At the HSE level, Br$_{17}$Ca$_{3}$Ge$_{3}$Na$_{6}$Se (P1, #1) shows a unit-cell edge length a of 7.323 Å, a length of lattice vector b of 7.338 Å and a lattice constant c of 19.67 Å.

When YRu4Sn6 (I-42m) is measured, a = 6.84, c = 9.786 Å. At the r²SCAN level, YRu4Sn6 (I-42m) shows a unit-cell edge length a of 6.866 Å, a lattice constant c of 9.801 Å, a density of 8.665 g/cm3, a mean distance to the closest neighbouring atom of 2.654 Å and a minimum interatomic distance of 2.581 Å.

According to HSE, a neutral missing vanadium atom in BaK$_{2}$MnO$_{8}$V$_{2}$ (P-3m1, #164) (28 atoms per supercell) has a calculated largest spacing between adjacent energy levels near the Fermi level of 1.705 eV, a calculated highest occupied to lowest unoccupied eigenvalue gap of 0.000 eV and a total magnetic moment per cell of 5 μ_B.

Experimentally, BaN2O4SrTa2 (alloy, Pm-3m) has a band gap of 1.95 eV (diffuse reflectance). According to HSE, BaN$_{2}$O$_{4}$SrTa$_{2}$ (Cm, #8) (remark: doubtful) has a calculated bandgap energy of 1.38 eV.

According to HISS, a (100) film of ZrPd2Al5 (about 10 Å thick (on the ordered crystal's own axes), with Ga for the outermost Al) has an E$_{vac}$ − E$_{F}$ of 4.58 eV.

According to r2SCAN+SOC, the (11-20) facet of Ba$_{3}$Pt$_{3}$Sr (R-3, #148) (film 9.3 angstroms in thickness) has an electronic density of states near the Fermi level (within about 0.2 eV) of 0.514 states/eV per atom.

According to r2SCAN+rVV10, the (0 1 0) facet of CoGaZr$_{2}$ (P2$_{1}$/m, #11) (film 7.5 angstroms in thickness) has an electronic density of states near the Fermi level (within about 0.2 eV) of 0.879 states/eV per atom.

According to MACE-MPA-0 (machine-learned potential), the (10-11) facet of Cu$_{2}$MgSe$_{2}$ (R-3m, #166) (film 10.0 angstroms in thickness) has a γ$_{surf}$ of 0.40 J m-2.

At the HSE level, the (11-20) surface of AuCoO2 (R-3m) (4.3 Å film) shows an ionization energy of 4.70 eV.

At the r²SCAN level, GaTi$_{2}$ (Cmcm, #63) shows a unit-cell edge length a of 3.031 Å, a length of lattice vector b of 13.97 Å and a lattice constant c of 4.562 Å.

According to r²SCAN, a Pd-on-Rh substitution in MnRh$_{2}$S$_{4}$ (I4$_{1}$/amd, #141) (1/8 substitution) has a substitution energy of 1.19 eV.

At the GGA-PBEsol level, a neutral missing Zn atom in CdSeTe$_{2}$Zn$_{2}$ (I-4m2, #119) (30 atoms per supercell, pure elements as reference) shows an energy of formation of 2.41 eV.